Simulation summary

Task: estimate the r2SCAN result for Fe4CoRh3 (Im-3m).
Answer: maximum local magnetic moment 3.36 Bohr magnetons, magnetisation μ_0M 2.01 T, absolute spin polarisation at the Fermi level 71 % and min(E_non-FM) − E_FM 153 meV per magnetic atom

Task: estimate the r2SCAN result for Y2AgIn2 (Cm).
Answer: maximum local magnetic moment 0.10 Bohr magnetons, magnetisation μ_0M 0.03 T, absolute spin polarisation at the Fermi level 23 % and min(E_non-FM) − E_FM 5 meV per magnetic atom

Q: What does r2SCAN+U give for MnPdF4 (R-3)?
A: The maximum local magnetic moment is 4.27 Bohr magnetons, the magnetisation μ_0M is 0.00 T and the min(E_non-FM) − E_FM is -57 meV per magnetic atom.

Task: estimate the r2SCAN result for Mg3Mn2N4 (P2/m).
Answer: maximum local magnetic moment 3.10 Bohr magnetons, magnetisation μ_0M 0.00 T, absolute spin polarisation at the Fermi level 0.00 % and min(E_non-FM) − E_FM -204 meV per magnetic atom

Q: What does r2SCAN give for Co5Al6 (Immm) (remark: the magnetic order is undecided)?
A: The maximum local magnetic moment is 0.52 Bohr magnetons, the magnetisation μ_0M is 0.00 T, the absolute spin polarisation at the Fermi level is 0.00 % and the min(E_non-FM) − E_FM is -3 meV per magnetic atom.

Q: What does r2SCAN give for AcMnN2 (I-42d)?
A: The maximum local magnetic moment is 2.87 Bohr magnetons, the magnetisation μ_0M is 0.00 T, the absolute spin polarisation at the Fermi level is 0.00 % and the min(E_non-FM) − E_FM is -122 meV per magnetic atom.

Q: What does r2SCAN give for Co4Ni3Pd (P4/mmm)?
A: The maximum local magnetic moment is 2.05 Bohr magnetons, the magnetisation μ_0M is 1.32 T, the absolute spin polarisation at the Fermi level is 57 % and the min(E_non-FM) − E_FM is 55 meV per magnetic atom.

Task: estimate the r2SCAN result for LuFe2CrO6 (R3).
Answer: maximum local magnetic moment 3.77 Bohr magnetons, magnetisation μ_0M 0.33 T and min(E_non-FM) − E_FM -228 meV per magnetic atom

Task: estimate the r2SCAN result for HfCrSn2 (Pmmm).
Answer: maximum local magnetic moment 3.76 Bohr magnetons, magnetisation μ_0M 0.00 T, absolute spin polarisation at the Fermi level 0.00 % and min(E_non-FM) − E_FM -162 meV per magnetic atom

Task: estimate the r2SCAN+rVV10 result for Mn2Rh2S5 (R3m) (remark: the magnetic order is undecided).
Answer: maximum local magnetic moment 4.23 Bohr magnetons, magnetisation μ_0M 0.00 T, absolute spin polarisation at the Fermi level 15 % and min(E_non-FM) − E_FM -75 meV per magnetic atom

Q: What does r2SCAN+U+rVV10 give for FeTa3O6F6 (P-1)?
A: The maximum local magnetic moment is 4.12 Bohr magnetons, the magnetisation μ_0M is 0.00 T and the min(E_non-FM) − E_FM is -1 meV per magnetic atom.

Q: What does r2SCAN+U give for Cu3NiO5 (P-1)?
A: The maximum local magnetic moment is 1.50 Bohr magnetons, the magnetisation μ_0M is 0.00 T, the absolute spin polarisation at the Fermi level is 0.00 % and the min(E_non-FM) − E_FM is -9 meV per magnetic atom.

Q: What does r2SCAN+U give for CoVO3 (P-1)?
A: The maximum local magnetic moment is 2.53 Bohr magnetons, the magnetisation μ_0M is 0.00 T and the min(E_non-FM) − E_FM is -24 meV per magnetic atom.

Task: estimate the r2SCAN result for VMn3Pd2 (Cmmm).
Answer: maximum local magnetic moment 3.91 Bohr magnetons, magnetisation μ_0M 1.26 T and absolute spin polarisation at the Fermi level 29 %

Q: What does r2SCAN give for LuScMn2Si2 (P21/c)?
A: The maximum local magnetic moment is 3.45 Bohr magnetons, the magnetisation μ_0M is 0.00 T, the absolute spin polarisation at the Fermi level is 0.00 % and the min(E_non-FM) − E_FM is -123 meV per magnetic atom.

Task: estimate the r2SCAN+U result for Cu3NiO4 (P-1).
Answer: maximum local magnetic moment 1.64 Bohr magnetons and magnetisation μ_0M 0.02 T

Task: estimate the r2SCAN+rVV10 result for Mn3AlAs3 (C2221).
Answer: maximum local magnetic moment 3.96 Bohr magnetons, magnetisation μ_0M 0.00 T and min(E_non-FM) − E_FM -382 meV per magnetic atom

Q: What does r2SCAN give for SrCaCoN2 (C2/m)?
A: The maximum local magnetic moment is 1.63 Bohr magnetons, the magnetisation μ_0M is 0.00 T and the min(E_non-FM) − E_FM is -177 meV per magnetic atom.

Task: estimate the r2SCAN result for Mg4Hf2TaV2N9 (C2/m).
Answer: maximum local magnetic moment 1.28 Bohr magnetons, magnetisation μ_0M 0.00 T, absolute spin polarisation at the Fermi level 0.00 % and min(E_non-FM) − E_FM -115 meV per magnetic atom

Task: estimate the r2SCAN result for MgNb4Fe5Sb5 (I-4) (remark: the magnetic order is undecided).
Answer: maximum local magnetic moment 1.86 Bohr magnetons, magnetisation μ_0M 0.13 T, absolute spin polarisation at the Fermi level 100 % and min(E_non-FM) − E_FM 3 meV per magnetic atom

Q: What does r2SCAN give for La3Y2Si5 (Cmcm)?
A: The maximum local magnetic moment is 0.09 Bohr magnetons, the magnetisation μ_0M is 0.00 T, the absolute spin polarisation at the Fermi level is 0.00 % and the min(E_non-FM) − E_FM is -8 meV per magnetic atom.

Q: What does r2SCAN give for HfMn2C2 (P-3m1)?
A: The maximum local magnetic moment is 1.83 Bohr magnetons, the magnetisation μ_0M is 0.00 T, the absolute spin polarisation at the Fermi level is 0.00 % and the min(E_non-FM) − E_FM is -42 meV per magnetic atom.

Q: What does r2SCAN give for Sr3CoNbN4 (P-1)?
A: The maximum local magnetic moment is 1.73 Bohr magnetons, the magnetisation μ_0M is 0.00 T and the min(E_non-FM) − E_FM is -4 meV per magnetic atom.

Q: What does r2SCAN+U give for MnCrOF2 (P2/m)?
A: The maximum local magnetic moment is 4.19 Bohr magnetons, the magnetisation μ_0M is 0.00 T and the min(E_non-FM) − E_FM is -104 meV per magnetic atom.

Q: What does r2SCAN give for Nb3V2Ge (P1)?
A: The maximum local magnetic moment is 0.96 Bohr magnetons, the magnetisation μ_0M is 0.00 T and the absolute spin polarisation at the Fermi level is 0.00 %.

Q: What does r2SCAN give for Mn3Fe2Al3 (P63/mcm)?
A: The maximum local magnetic moment is 3.46 Bohr magnetons, the magnetisation μ_0M is 1.50 T, the absolute spin polarisation at the Fermi level is 27 % and the min(E_non-FM) − E_FM is 74 meV per magnetic atom.

Task: estimate the r2SCAN result for MnCu2 (P4/nmm).
Answer: maximum local magnetic moment 3.70 Bohr magnetons, magnetisation μ_0M 0.00 T, absolute spin polarisation at the Fermi level 0.00 % and min(E_non-FM) − E_FM -192 meV per magnetic atom

Task: estimate the r2SCAN result for α-titanium(II) oxide (remark: the magnetic order is undecided).
Answer: maximum local magnetic moment 0.23 Bohr magnetons, magnetisation μ_0M 0.00 T, absolute spin polarisation at the Fermi level 0.00 % and min(E_non-FM) − E_FM -2.5 meV per magnetic atom

Task: estimate the r2SCAN+rVV10 result for Na2NbSe3 (P-1).
Answer: maximum local magnetic moment 0.70 Bohr magnetons, magnetisation μ_0M 0.09 T and min(E_non-FM) − E_FM 5 meV per magnetic atom

Task: estimate the r2SCAN+U result for ZnCoMn2O4 (I-42m) (remark: the magnetic order is undecided).
Answer: maximum local magnetic moment 4.01 Bohr magnetons, magnetisation μ_0M 0.35 T and min(E_non-FM) − E_FM -123 meV per magnetic atom

Task: estimate the r2SCAN+rVV10 result for LaCr3As3 (Pnma).
Answer: maximum local magnetic moment 3.23 Bohr magnetons, magnetisation μ_0M 0.00 T, absolute spin polarisation at the Fermi level 0.00 % and min(E_non-FM) − E_FM -203 meV per magnetic atom

Q: What does r2SCAN+U give for FeAsO4 (I41md)?
A: The maximum local magnetic moment is 3.95 Bohr magnetons, the magnetisation μ_0M is 0.00 T and the min(E_non-FM) − E_FM is -91 meV per magnetic atom.
As measured, FeAsO4 (P21/c) has an ordered moment of 4.01 μB (for Fe, 4.2 K, time-of-flight neutron powder diffraction).